Simulation summary

Calculations on CdSnPSb (R3m) with PET-OMat-S+D3(BJ) (machine-learned potential) yield an E_form of 0.02 eV per atom. With DFT-PBE, we obtain for the (010) surface of TaNbAsP (Pc) (14.5 Å film) a calculated band gap E_g of 0.00 eV. With PET-OMAD-S (machine-learned potential), we obtain for TaCu(10-10) (R-3m) (6.5 Å thick layer) a γ_surf of 2.01 J m-2. With MACE-MPA-0+D3(BJ) (machine-learned potential), we obtain for a free-standing 2D crystal of Bi2Sb2Se3Te3 (Pm) (number of layers: 2) an energy of cleavage of 0.44 J m-2. Calculations on Ga6N5P (Cm) with GFN1-xTB (tight binding) yield a polycrystalline shear modulus in the Voigt-Reuss-Hill approximation of 45.38 GPa, an E_Hill of 115.8 GPa, a VRH Poisson's ratio of 0.276 and an empirically estimated Vickers hardness of 6.852 GPa. Calculations on a Zn-for-Al substitution (site 3 of 3) in GaAl3N4 (Pm) (substitution level 1/12) with DFT (LDA) (remark: doubtful: it includes the strain energy of another functional's geometry) yield a ΔE_sub of 4.68 eV. Calculations on a free-standing 2D crystal of BiSbS3 (R3m) (number of layers: 2) with PET-OMat-S+D3(BJ) (machine-learned potential) yield an energy of cleavage of 0.32 J m-2. Calculations on TaNbMoWAs8 (Cm) with DFT (LDA) yield a density of electronic states g(E) within roughly 0.4 eV on either side of the Fermi level of 0.340 states/eV per atom. With DFT-PBE, we obtain for defect stannite ZnIn2Se4(101) (I-42m) (10.5 Å thick layer) a calculated band gap E_g of 1.02 eV. Experiment gives ZnIn2Se4 (I-42m) a band gap of 1.82 eV (film, 293 K, optical absorption). Calculations on Cs4NaAgTa2S8 (F222) with DFT-PBEsol yield an electron band mass of 1.98 mₑ. With PBE+D3(BJ), we obtain for AlGaCO (Pm) an E_form of -0.81 eV per atom. Calculations on a free-standing 2D crystal of ZrPtSe4 with DFT-HSE06 yield a VBM depth below vacuum of 5.22 eV. Calculations on Pb4SnSe4Te (R3m) with PET-OMat-S (machine-learned potential) yield a mean atomic volume of 30.6 Å3/atom. With DFT-PBEsol, we obtain for Cd2HfSnO6 (Cm) a ρ of 7.585 g/cm3, an average nearest-neighbor distance of 2.059 angstrom, a cell length a of 12.03 angstrom, a b-axis length of 3.252 angstrom, a c of 7.225 angstrom and a lattice angle β of the conventional cell of 106.8 °. With DFT (LDA), we obtain for VSnS2Se2 (Pm) (remark: doubtful: it includes the strain energy of another functional's geometry) an E_form of -0.61 eV per atom. Calculations on MgZnSi2O6 (R3) with DFT-PBEsol (remark: doubtful) yield a harmonic mean of the directional hole effective masses of 2.393 mₑ.